{"formula": "MnSbO3", "sg": "R3m", "xc": "MACE-MPA-0 (machine-learned potential)", "C44 [GPa]": 27.74, "ν (Hill average)": 0.319, "polycrystalline longitudinal sound velocity [km s⁻¹]": 4.724, "polycrystalline transverse sound velocity [km s⁻¹]": 2.434, "elastic Debye temperature θ_D [K]": 342.8}
{"formula": "Mn5Co4Pd", "sg": "P4/mmm", "xc": "PET-OMat-S (machine-learned potential)", "C44 [GPa]": 103.3, "ν (Hill average)": 0.317, "polycrystalline longitudinal sound velocity [km s⁻¹]": 5.943, "polycrystalline transverse sound velocity [km s⁻¹]": 3.078, "elastic Debye temperature θ_D [K]": 444.1}
{"formula": "CuGaO2", "sg": "R3m", "xc": "SevenNet-0 (machine-learned potential)", "C44 [GPa]": 17.06}
{"formula": "Ga2AlSbAs2", "sg": "No. 156", "xc": "DFT-PBEsol", "C44 [GPa]": 32.16}
{"formula": "Ga7N2P5", "sg": "No. 160", "xc": "GFN1-xTB (tight binding)", "C44 [GPa]": 33.27}
{"formula": "CuCo2Ni", "sg": "No. 166", "xc": "PET-OMat-S (machine-learned potential)", "C44 [GPa]": 67.54, "ν (Hill average)": 0.311, "polycrystalline longitudinal sound velocity [km s⁻¹]": 5.705, "polycrystalline transverse sound velocity [km s⁻¹]": 2.990, "elastic Debye temperature θ_D [K]": 446.9}
{"formula": "Ga3Al4P4As3", "sg": "No. 160", "xc": "GFN1-xTB (tight binding)", "C44 [GPa]": 29.91, "ν (Hill average)": 0.277, "empirical Vickers hardness estimate [GPa]": 5.235, "polycrystalline longitudinal sound velocity [km s⁻¹]": 5.601, "polycrystalline transverse sound velocity [km s⁻¹]": 3.111, "elastic Debye temperature θ_D [K]": 367.9}
{"formula": "α-cristobalite silicon(IV) oxide", "lab value": "C44 = 67.2 GPa (Brillouin scattering)", "xc": "SevenNet-l3i5 (machine-learned potential)", "C44 [GPa]": 71.74}
{"formula": "t-tellurium", "lab value": "C44 = 32.7 GPa (trigonal, single crystal, 298 K), Poisson's ratio = 0.33 (hexagonal), longitudinal speed of sound = 2610 m/s (hexagonal, 293 K), transverse speed of sound = 1.41 km/s (polycrystal, 98% dense, ultrasonic pulse-echo), Debye temperature = 153 K (trigonal)", "xc": "PET-MAD-S 1.6 (machine-learned potential)", "C44 [GPa]": 22.63, "ν (Hill average)": 0.303, "polycrystalline longitudinal sound velocity [km s⁻¹]": 2.214, "polycrystalline transverse sound velocity [km s⁻¹]": 1.178, "elastic Debye temperature θ_D [K]": 118.1}
{"formula": "ScBi2InO6", "sg": "No. 148", "xc": "MACE-MPA-0 (machine-learned potential)", "C44 [GPa]": 38.36, "ν (Hill average)": 0.264, "polycrystalline longitudinal sound velocity [km s⁻¹]": 4.610, "polycrystalline transverse sound velocity [km s⁻¹]": 2.609, "elastic Debye temperature θ_D [K]": 350.6}
{"formula": "ScBSe3", "sg": "I-4m2", "xc": "PET-MAD-S 1.6 (machine-learned potential)", "C44 [GPa]": 27.06}
{"formula": "Cd2ZnTe3", "sg": "No. 119", "xc": "PET-OMat-S+D3(BJ) (machine-learned potential)", "C44 [GPa]": 20.35, "ν (Hill average)": 0.346, "polycrystalline longitudinal sound velocity [km s⁻¹]": 3.270, "polycrystalline transverse sound velocity [km s⁻¹]": 1.587, "elastic Debye temperature θ_D [K]": 166.5}
{"formula": "ordered InP0.6As0.4", "sg": "No. 119", "xc": "DFT-PBE", "remark": "doubtful", "C44 [GPa]": 35.94, "ν (Hill average)": 0.279, "empirical Vickers hardness estimate [GPa]": 4.158, "polycrystalline longitudinal sound velocity [km s⁻¹]": 4.282, "polycrystalline transverse sound velocity [km s⁻¹]": 2.371, "elastic Debye temperature θ_D [K]": 259.9}
{"formula": "chalcopyrite silver gallium ditelluride", "lab value": "longitudinal speed of sound = 2.99 km/s, Debye temperature = 212 K (chalcopyrite)", "xc": "PET-MAD-S 1.6 (machine-learned potential)", "C44 [GPa]": 22.46, "ν (Hill average)": 0.336, "polycrystalline longitudinal sound velocity [km s⁻¹]": 3.404, "polycrystalline transverse sound velocity [km s⁻¹]": 1.693, "elastic Debye temperature θ_D [K]": 180.5}
{"formula": "ZrCo6Ge3Si3", "sg": "P-6m2", "xc": "MACE-MPA-0 (machine-learned potential)", "C44 [GPa]": 85.79, "ν (Hill average)": 0.276, "polycrystalline longitudinal sound velocity [km s⁻¹]": 6.582, "polycrystalline transverse sound velocity [km s⁻¹]": 3.659, "elastic Debye temperature θ_D [K]": 519.2}
{"formula": "Al4HfTiC5", "sg": "No. 160", "xc": "MACE-MPA-0 (machine-learned potential)", "C44 [GPa]": 103.6}